Calculated properties

[HSE06 hybrid DFT] BeAl6O10 (space group P2_1/c, No. 14): calculated Eg^dir = 7.46 eV
[r²SCAN+rVV10] RbAuCl4 (space group C2/c, No. 15): heat of formation = -1.18 eV/atom; vs measured: formation enthalpy -614 kJ/mol, or -1.06 eV/atom (isoperibol solution calorimetry)
[DFT (PBE)] EuIr2Si2 (space group I4/mmm, No. 139): volume per atom = 17.3 Å³ per atom; vs measured: volume 16.78 Å³/atom (diffraction)
[LAK] AgIO3 (space group Pca21): calculated bandgap energy = 2.95 eV; vs measured: band gap 3.4 eV (approximate value)
[HSE06+D3] Heusler Rh2MnGe (space group Fm-3m, No. 225): site-resolved spin magnetic moment of Rh = 0.51 μB, site-resolved spin magnetic moment of Mn = 4.05 μB
[vdW-DF-cx] Li2ZnGe (space group F-43m, No. 216): volume per atom = 14.3 Å³ per atom; vs measured: volume 14.28 Å³/atom (diffraction)
[revPBE+D3] NbSe3 (space group P2_1/m, No. 11): elastic modulus C33 = 133 GPa, elastic modulus C44 = 37.9 GPa, elastic modulus C66 = 31.8 GPa
[r2SCAN meta-GGA] rock-salt BaS (space group Fm-3m): electronic dielectric constant = 4.38; vs measured: electronic permittivity 4.5 (rock-salt)
[r2SCAN meta-GGA] orthorhombic SiS2 (space group Ibam): E_coh = 4.27 eV/atom; vs measured: cohesive energy 4.21 eV per atom (heats of formation)
[HSE06 hybrid DFT] δ-NaAsSe2: volume per atom = 27.6 Å³ per atom; vs measured: volume 26.13 Å³/atom (diffraction)
[HSE06 hybrid DFT] L10 FePt: unit-cell edge length a = 2.758 Å, unit-cell parameter c = 3.749 Å; vs measured: a = 2.72, c = 3.72 Å (tetragonal, primitive tetragonal cell, X-ray powder diffraction)
[r²SCAN0] CsBi4Te6 (space group C2/m): calculated Eg^dir = 1.48 eV; vs measured: band gap 0.1 eV (approximate value)
[HSEsol] B2 ScRh (space group Pm-3m): unit-cell edge length a = 3.177 Å; vs measured: a = 3.204 Å (diffraction)
[vdW-DF-cx] U3Si (space group I4/mcm, No. 140): site-resolved spin magnetic moment of U = 0.00 μB
[RPBE] trirutile CoSb2O6: heat of formation = -1.06 eV/atom
[r²SCAN+D3] CsCl-type LaAg (space group Pm-3m): unit-cell edge length a = 3.787 Å; vs measured: a = 3.78 Å (CsCl type, 298 K)